Calculated properties

formula & space group & system & functional & remark & result & experiment \\
\hline
Sc5S6 & C2/m & - & PBEsol & - & electronic density of states near the Fermi level (within about 0.4 eV) 0.391 states/eV per atom & - \\
C$_{12}$H$_8$N$_2$Te$_4$ & P$\bar{1}$, no. 2 & P = 1 GPa & rVV10 & - & electronic density of states near the Fermi level (within about 0.4 eV) 0.099 states/eV per atom & - \\
V2FeIr9 & P4/mmm & - & r2SCAN & not the ground state & electronic density of states near the Fermi level (within about 0.4 eV) 0.642 states/eV per atom; spin polarisation near the Fermi level 12.28 %; Voigt–Reuss–Hill shear modulus 209.4 GPa; polycrystalline Young's modulus (Hill) 518.7 GPa; elastic constant C$_{11}$ 538.7 GPa; elastic constant C$_{12}$ 228.6 GPa & - \\
FeAl & Pnma & - & PBEsol & - & electronic density of states near the Fermi level (within about 0.4 eV) 0.771 states/eV per atom; spin polarisation near the Fermi level -41.63 %; largest on-site spin moment 1.872 μ_B & FeAl (Pm-3m): ordered moment = 0 μB (for Fe) \\